ZnB2O4 (space group C2) / DFT-HSE06 / mean atomic volume 10 Å³/atom
Gd2Ti2O7 (space group Fd-3m) / DFT-HSE06 / mean atomic volume 12 Å³/atom
Ba5Cr5O14 (space group P-3m1, No. 164) / r2SCAN+U / formation energy -2.7 eV per atom
Cs2Te (space group Fm-3m) / r2SCAN+rVV10 / calculated direct band gap 2.55 eV [measured: Cs2Te (Pnma): band gap 3.3 eV]
NaFe2O3 (space group P2, No. 3) / r2SCAN+U / largest atom-resolved magnetic moment 3.86 μ_B / magnetic polarization J 0.00 T / energetic preference for ferromagnetism over the lowest-lying alternative ordering -39.3 meV per magnetic atom
Rb2KLuF6 (space group Fm-3m, No. 225) / DFT-r2SCAN / total magnetic moment per atom 0.0 μ_B/atom
Li2RuO3 (space group C2/m, No. 12) / DFT-r2SCAN (remark: the magnetic order is undecided) / total magnetic moment per atom 0.3 μ_B/atom
CaAu2Sn2 (space group P4/nmm, No. 129) / DFT-r2SCAN / mean atomic volume 24 Å³/atom
Y13Ni6 (space group Im-3, No. 204) / DFT-r2SCAN / mean atomic volume 26 Å³/atom
2H-LaBr2 / r2SCAN+rVV10 / calculated direct band gap 1.25 eV
K3NaAt4 (space group Pm-3m, No. 221) / DFT-r2SCAN / mean atomic volume 46 Å³/atom
CuC4N3 (space group Ima2) / r2SCAN+rVV10 / total magnetic moment per atom 0.0 μ_B/atom
ThRhSn (space group Pnma, No. 62) / DFT-r2SCAN / calculated energy band gap 0.0 eV
Ti2Mn2BeZn (space group C2/m, No. 12) / DFT-r2SCAN / formation energy -0.1 eV per atom
Tl2MgSiTe4 (space group I-42m, No. 121) / HSEsol / calculated energy band gap 0.9 eV
CaIBr (space group P2_1/c, No. 14) / DFT-PBE / mean atomic volume 43 Å³/atom
Hg4OF6 (space group Fd-3m, No. 227) / DFT-r2SCAN / ion-clamped dielectric constant (r²SCAN) 4.34
α-P3N5 (space group C2/c) / DFT-r2SCAN / incompressibility 153 GPa [measured: P3N5 (Imm2): bulk modulus 130.3 GPa (powder, high-pressure XRD)]
LiAlO2 (space group I4_1/amd, No. 141) / AFQMC on cohesion (with the RPA's size correction) / E_coh (AFQMC) 5.68 eV per atom / fraction of the cohesive energy due to electron correlation 30 %
SrMgSn (space group P6_3mc, No. 186) / DFT-HSE06 / calculated energy band gap 0.0 eV
KNiCoSe2 (space group C222, No. 21), double counting: fixed, kelvin: 600 / PBEsol+DMFT at 600 K with a fixed double counting / magnetic-ion share of the DMFT DOS at the gap edge where that share is smaller (0 if gapless or if a wide band sets the gap) 0.0 %
ZrTi2S6 (space group C2/m) / DFT-HSE06 / calculated direct band gap 1.25 eV
BaCu2S4 (space group P4_2/mnm, No. 136) / DFT-HSE06 / calculated energy band gap 0.7 eV
InAlP2 (space group I-42d) / r2SCAN+rVV10, under hydrostatic pressure / bulk modulus K under hydrostatic loading 81 GPa
ScVC2 (space group R-3m), no spin / DFT-r2SCAN / formation energy -0.6 eV per atom
Tl2MnCrCl6 (space group I4/mmm, No. 139) / r2SCAN+rVV10 / formation energy -1.4 eV per atom
TcSi2 (space group Fm-3m) / DFT-r2SCAN / mean atomic volume 15 Å³/atom
Rb2Mn3Te4 (space group P4_2/mcm, No. 132) / r2SCAN+rVV10 / largest atom-resolved magnetic moment 4.31 μ_B / magnetic polarization J 0.00 T / energetic preference for ferromagnetism over the lowest-lying alternative ordering -242 meV per magnetic atom
PaOF3 (space group P2/m, No. 10) / r2SCAN+rVV10 / calculated energy band gap 3.6 eV
V4Ni2N (space group Fd-3m, No. 227) / DFT-r2SCAN / theoretical density 7.13 g/cm^3 / energy above the convex hull of competing phases -31 meV/atom / cohesive energy 5.30 eV per atom
LaInO3 (space group R3c, No. 161) / DFT-HSE06 / calculated energy band gap 4.4 eV
K2Se3 (space group Cmc21) / DFT-HSE06 / calculated energy band gap 1.5 eV